DFT results

cubic CuAlCr4S8 [F-43m], -0.75% (001) biaxial strain by DFT (PBEsol) -> maximum local spin moment 3.031 Bohr magnetons; vs observed: unstrained CuAlCr4S8 (F-43m): ordered moment = 2.2 μB (for Cr, 2 K, powder neutron diffraction)
rhombohedral HfSn3S8 [R-3m], uniaxial strain ε = -1% along [1-100] by DFT (PBE) -> mean atomic volume 24.1 Å^3/atom
monoclinic GeSi3O8 [P2/m] by DFT (r2SCAN) -> directionally averaged hole effective mass (harmonic mean) 1.259 m_0
rhombohedral HfZr4C2N3 [R-3m], uniaxial strain ε = +3.6% along [0001] by DFT (PBE) -> length of lattice vector a 3.252 angstrom, lattice constant c 41.57 angstrom, mass density 7.974 g cm⁻³, mean nearest-neighbour (NN) spacing 2.307 angstrom, shortest C–X distance (X in the first shell) 2.316 angstrom, first-shell C bond distance (max.) 2.317 angstrom
orthorhombic HfVN2 [Pmmm] by SevenNet-0 (machine-learned potential) -> ΔH_f -1.31 eV atom⁻¹
C2SiN4 [I-42d] by DFT (PBEsol) -> mass density 3.697 g cm⁻³, mean nearest-neighbour (NN) spacing 1.524 angstrom, length of lattice vector a 5.758 angstrom, lattice constant c 5.860 angstrom, average nearest-neighbor distance at the 4-coordinate C site 1.498 angstrom
monoclinic Lu2CoSi4O12 [C2/m] by PBE+U -> mean atomic volume 12.3 Å^3/atom
Pb3SeTe2 [C2/m], C2/m order by MACE-MPA-0 (machine-learned potential) -> configurational energy (Immm ordering taken as zero) -3.306 meV/atom